Compound & Symmetry & Case & Functional & Remark & Result & lab value \\
\hline
SrCa2F6 & P-3m1 & - & GW (G0W0 from PBE) & - & calculated smallest direct gap 10.59 eV & - \\
Ru2CaSrO6 & Imm2 & +2% uniaxial strain along [100], other dimensions held & r2SCAN meta-GGA & - & net moment 0.40 μB per atom & - \\
SnSi2CGe2 & Imm2 & - & DFT (PBEsol) & - & longest distance from Sn to its first shell of neighbours 2.262 Å & - \\
MoHfN2 & P-3m1 & +2% biaxial strain in the (0001) plane & DFT-LDA & - & lattice constant a 2.966 Å; lattice constant c 5.668 Å; density 11.63 g/cm³; mean distance to the nearest neighbour 2.213 Å; shortest distance from Hf to its first shell of neighbours 2.243 Å; longest distance from Hf to its first shell of neighbours 2.243 Å & - \\
MnAgF5 & Immm & - & r2SCAN meta-GGA & - & largest spin moment on one atom 3.330 μB & - \\
GeSi3O8 & Cmmm & +3% biaxial strain in the (001) plane, other dimensions held & GLLB-SC & - & mean electron mass 0.43 electron masses & - \\
PbCr2GeI2 & - & freestanding sheet, +0.5% biaxial strain in its plane & DFT (PBE) & - & calculated band gap 0.00 eV & - \\
CuHgMg & Imma & - & PET-MAD-S 1.6 (machine-learned potential) & - & shear modulus (Hill average) 27.32 GPa; Young's modulus (Hill average) 73.57 GPa; Poisson's ratio (Hill average) 0.347; longitudinal speed of sound in a polycrystal 3.596 km/s; transverse speed of sound in a polycrystal 1.742 km/s; elastic Debye temperature 223.5 K & - \\
trigonal Te & - & - & MACE-MPA-0+D3(BJ) (machine-learned potential) & doubtful: it relaxed to a cell whose proportions differ from the given one's by over 8%; without LO-TO splitting & top optical phonon 97 cm⁻¹ & highest zone-centre phonon = 140 cm⁻¹ (trigonal, 300 K, Raman scattering) \\
Ti2HfO6 & C222 & - & DFT (PBEsol) & - & lowest optical phonon at the zone centre (negative if imaginary) -37.94 cm⁻¹ & - \\
AuCu3-type Pb3La & - & - & DFT (PBE) & - & volume 30.8 Å³ per atom & volume = 29.52 Å³/atom (diffraction) \\
ZrGeO4 & P-4m2 & - & rSCAN & doubtful & hole mass (harmonic mean over directions) 1.573 m_e & - \\